DFT (r2SCAN) predicts that monoclinic Cu2Mg2Ba (C2/m) has a V/N of 25 A^3/atom.
DFT (r2SCAN) gives rhombohedral Ir3CrNa4S8 (R-3m) a V/N of 18 A^3/atom.
r2SCAN+rVV10 gives Cs5IF4 (C2/m) a V/N of 32 A^3/atom.
DFT (r2SCAN) gives Rb2TlZrOF5 (I4mm) a V/N of 21 A^3/atom.
r2SCAN+rVV10 predicts that rhombohedral PaY3Cs4S8 (R-3m) has a V/N of 29 A^3/atom.
DFT (r2SCAN) predicts that monoclinic Zn2AgCu3 (C2/m) has a V/N of 13 A^3/atom.
DFT (r2SCAN) gives orthorhombic Fe2CrV (Cmm2) a V/N of 12 A^3/atom.
r2SCAN+U gives trigonal PuAlSrO6 (P-31c) a V/N of 14 A^3/atom.
DFT (r2SCAN) gives monoclinic Cu3Pd6Fe (P21/m) a V/N of 14 A^3/atom.
DFT (r2SCAN) gives tetragonal FeLaGe (P4/nmm) a V/N of 22 A^3/atom.
DFT (r2SCAN) gives tetragonal BiSnRh2Sr (P4/nmm) a V/N of 23 A^3/atom.
r2SCAN+rVV10 predicts that monoclinic NpK2O2Cl4 (C2/m) has a V/N of 24 A^3/atom.
r2SCAN+rVV10 gives tetragonal AgGe4Te5 (I4/mmm) a V/N of 26 A^3/atom.
DFT (r2SCAN) predicts that VMo4Rh5 (Pmmm) has a V/N of 14 A^3/atom.
r2SCAN+rVV10 predicts that C6H14CuN2O6 (P21) has a V/N of 8 A^3/atom. As measured, it has a volume of 8.85 Å³/atom (296 K, diffraction).
r2SCAN+rVV10 gives monoclinic CrRbP2Se2S5 (C2) a V/N of 25 A^3/atom.
DFT (r2SCAN) predicts that monoclinic NiSc2Ge3 (Cm) has a V/N of 17 A^3/atom.
r2SCAN+rVV10 predicts that rhombohedral ordered Ba0.25Ca0.75Br2 (R-3m) has a V/N of 34 A^3/atom.
DFT (r2SCAN) gives monoclinic Bi2ZnPd7As2 (C2/m) a V/N of 19 A^3/atom.
DFT (r2SCAN) gives Y2TiPt4Ga3 (P-4m2) a V/N of 18 A^3/atom.
DFT (r2SCAN) predicts that monoclinic ordered K0.5Na0.5O2 (P2/c) has a V/N of 15 A^3/atom.
DFT (r2SCAN) predicts that orthorhombic Pd2Ca4Ba (Ima2) has a V/N of 34 A^3/atom.
r2SCAN+rVV10 gives rhombohedral AlBiSe2 (R-3m) a V/N of 25 A^3/atom.
DFT (r2SCAN) gives orthorhombic Sn2Sr5 (Ibam) a V/N of 39 A^3/atom.
DFT (r2SCAN) gives orthorhombic ordered Hf2.5Zr2.5Ga3 (Amm2) a V/N of 20 A^3/atom.
DFT (r2SCAN) gives tetragonal AuCu6Pd (P4/mmm) a V/N of 13 A^3/atom.
DFT (r2SCAN) gives tetragonal InPt6W (P4/mmm) a V/N of 16 A^3/atom.
DFT (r2SCAN) predicts that tetragonal Al2PtPdSc2Li2 (P-4m2) has a V/N of 16 A^3/atom.
DFT (r2SCAN) predicts that orthorhombic HfLa2LiS5 (Cmc21) has a V/N of 21 A^3/atom.
DFT (r2SCAN) gives BaCa2Si6 (Immm) a V/N of 23 A^3/atom.
DFT (r2SCAN) gives monoclinic RhNa2F8 (C2/m) a V/N of 14 A^3/atom.
DFT (r2SCAN) predicts that orthorhombic AlRhNiY2 (Imm2) has a V/N of 19 A^3/atom.